DFT results

With HSE12s, we obtain for 2H-Au (uniaxial strain ε = +0.5% along [11-20]) a calculated band gap of 0.0 eV. In experiments on unstrained Au (Fm-3m), the band gap is 0 eV (a metal, no gap). With r2SCAN+rVV10, we obtain for CsRbAuSb (P21/m, No. 11) a calculated band gap of 1.2 eV. Calculations on Ca4As2HBr (R-3m, No. 166) with DFT (r2SCAN) yield a directionally averaged hole effective mass (harmonic mean) of 0.778 mₑ. Calculations on W2N (P63/mmc, No. 194) (ε_biax = +0.8% in the (0001) plane) with OFR2 yield an average volume per atom of 12 Å³ per atom. Calculations on Ba2PbV6O18 (C222, No. 21) with DFT (PBEsol) yield a conduction-band effective mass of 2.87 mₑ. Calculations on AsSeI (P21/m, No. 11) with r2SCAN+D4 yield a calculated band gap of 1.3 eV. Calculations on WTi2Ru5 (Fmm2, No. 42) (in the WMo2Ru5 lattice) with DFT (PBEsol) (remark: doubtful) yield a λ of 1.660 and a conduction-electron mean free path at 300 K of 1.294 nm. With hybrid DFT (HSE06), we obtain for MgHgZnS3 (Pmm2, No. 25) (remark: doubtful: it includes the strain energy of another functional's geometry) a formation energy from the elements of -0.9 eV per atom. With SevenNet-0 (machine-learned potential), we obtain for Ca2Ta2O7 (C2/m, No. 12) an average volume per atom of 17 Å³ per atom. Experimentally, Ca2Ta2O7 (Fd-3m) has a volume of 12.67 Å³/atom (diffraction). Calculations on HfVO4 (I41md, No. 109) with DFT-LDA yield a net magnetic moment μ of 0.2 μB per atom. Calculations on Ti2GeSi3 (P4/mmm) with DFT (PBEsol) yield an average DOS within approximately ±0.4 eV of the Fermi level of 0.782 states/eV per atom. With MACE-MPA-0+D3(BJ) (machine-learned potential), we obtain for YHBrI (P63mc, No. 186) (pressure: 2 GPa) (remark: without LO-TO splitting) a highest phonon wavenumber at q = 0 (without LO–TO splitting) of 1021 cm^-1. Calculations on SrAl2O4 (P21/m, No. 11) with SevenNet-0 (machine-learned potential) yield an elastic-constant Debye temperature T_D of 616.3 K. Calculations on LaCuAl2Ga (I4mm, No. 107) (ε_biax = -1.5% in the (001) plane) with DFT (PBEsol) yield an average volume per atom of 19 Å³ per atom. With DFT (r2SCAN), we obtain for ScRh3B2 (P6/mmm, No. 191) (in the YRh3B2 lattice) a calculated band gap of 0.0 eV. With DFT (PBEsol), we obtain for LaGe2TaO8 (I-4, No. 82) (remark: doubtful) a c-axis lattice thermal conductivity at 300 K of 1.847 W m⁻¹ K⁻¹. With DFT (PBEsol), we obtain for YScGe2O7 (C2) (-1.6% biaxial strain in the (001) plane) a lowest optical-branch frequency at the BZ center (negative for an imaginary mode) of 55.70 cm^-1. With SCAN0, we obtain for hexagonal β-CuCNS a calculated band gap of 4.1 eV. Experimentally, CuCNS (P63mc) has a band gap of 3.6 eV. With rVV10, we obtain for PtSe2O8 (C2/m, No. 12) (remark: doubtful: it relaxed to a cell whose proportions differ from the given one's by over 8%) an average volume per atom of 14 Å³ per atom. Calculations on InAlS3 (R3m, No. 160) (ε_biax = +0.75% in the (0001) plane) with r2SCAN+D3(BJ) yield a lattice strain perpendicular to the (0001) planes of -0.663 %. Calculations on orthorhombic Sb2Se3 (Pnma, No. 62) (uniaxial strain ε = +1% along [001]) with r2SCAN+D3(BJ) yield a calculated E_g^dir of 1.202 eV. Measurements on unstrained Sb2Se3 (orthorhombic, Pnma) find a smallest direct gap of 1.17 eV (298 K). With r2SCAN+D3(BJ), we obtain for Pt2AgCu3 (P4/mmm) a formation energy from the elements of -0.1 eV per atom. With r2SCAN+rVV10, we obtain for NiPdSn (I4/mmm, No. 139) a formation energy from the elements of -0.3 eV per atom. Calculations on NiCu (P-6m2, No. 187) with DFT (r2SCAN) yield a phonon-limited in-plane resistivity ρ_ab at 300 K of 4.058 micro-ohm cm, a c-axis resistivity due to electron-phonon scattering at 300 K of 4.587 micro-ohm cm, a λ of 0.139 and a conduction-electron mean free path at 300 K of 18.04 nm.